Calculated properties

crystal	symmetry	system	theory	result	measured
PtPd5Mg4P6	Immm, no. 71	-	r²SCAN	atomic volume 16.3 Å³/atom	-
Th3Si2	P4/mbm, no. 127	-	the Boltzmann equation for a metal (r2SCAN, scaled by Ziman's formula, with PBEsol's spin-orbit correction)	r2SCAN Ziman electron-phonon resistivity at 77 K, SOC-corrected where applicable 13.04 μΩ-cm	-
Zn6K2O7	P4_2/mnm, no. 136	-	r2SCANh	clamped-ion dielectric permittivity ε(∞) 3.61; frequency of the softest optical mode at the Brillouin-zone center -47 cm⁻¹; ω_max(Γ) with LO–TO splitting 769 cm⁻¹	-
Sm2Pd2In	P4/mbm	(201) surface	r²SCAN	electron work function 3.43 eV	-
Al9Co3Y2	Cmcm, no. 63	-	r²SCAN	enthalpy of formation -0.53 eV atom⁻¹	-
MgB7	Imma, no. 74	-	r²SCAN	atomic volume 7.9 Å³/atom	volume 7.95 Å³/atom (293 K, diffraction)
SnCaSe2	P4/mmm, no. 123	-	Boltzmann equation in r2SCAN+rVV10	mean fractional phonon linewidth at T = 300 K from r²SCAN Boltzmann transport calculations 11.70 %	-
SrGeTeO6	P312, no. 149	-	r2SCAN with the gap of HSE06, with independent particles	largest principal static electronic refractive index n(0) 1.79; single-oscillator energy E_0 11.3 eV	-
Mn3TaHf2	P6_3/mmc, no. 194	-	GGA-PBEsol	bulk modulus 192 GPa	-
TaCu2RbTe4	Ama2, no. 40	-	a fit to the RPA's screening (on r2SCAN's bands)	range-separation parameter μ 1.16 Å⁻¹	-
SnPN3	P2_1, no. 4	-	r²SCAN	enthalpy of formation -0.12 eV atom⁻¹	-
Cs2Se3	Cmc2_1, no. 36	-	r2SCAN+rVV10	mass density 4.51 g/cm^3; energy relative to the most stable decomposition products -35 meV atom⁻¹; atomization energy per atom 2.95 eV atom⁻¹	-
AlGeTe3	P-31m, no. 162	-	phonons at Γ and the response to a field (r2SCAN+rVV10)	static dielectric constant used in AMSET 14.1; polar phonon effective energy ħω_eff 30 meV	-
wurtzite ZnTe	P6_3mc, no. 186	temperature: 600, bands: hse06, carriers: holes, doping: 19	AMSET without the carriers' screening of phonons (r2SCAN's bands fitted to HSE06's, with spin-orbit coupling)	AMSET hole drift mobility at T = 600 K 32 cm²/(V s); AMSET hole mobility along the second-best axis at 600 K 36 cm²/(V s); relative contribution of polar optical phonons to hole scattering in the pure crystal at 600 K 96 %; hole POP scattering rate at 600 K (undoped crystal) 91.8 per ps; μ_h (p = 10¹⁹ cm⁻³, 600 K, AMSET) 25 cm²/(V s); AMSET electrical conductivity at 600 K for a hole concentration of 10¹⁹ cm⁻³ 41 S/cm	-
In2BiTe3	P-3m1, no. 164	start: r²SCAN	G0W0@r2SCAN	G0W0 electron lifetime at 2 eV 9.1 fs; electron inelastic mean free path λ at 2 eV in the G0W0 approximation 6.9 nm; G0W0 hole lifetime at 2 eV 10.0 fs; hole IMFP at 2 eV (G0W0) 6.4 nm; electron inelastic mean free path λ at 5 eV in the G0W0 approximation 2.16 nm	-
Rb2BaC2O6	R-3m, no. 166	-	r²SCAN	calculated E_gap 4.15 eV	-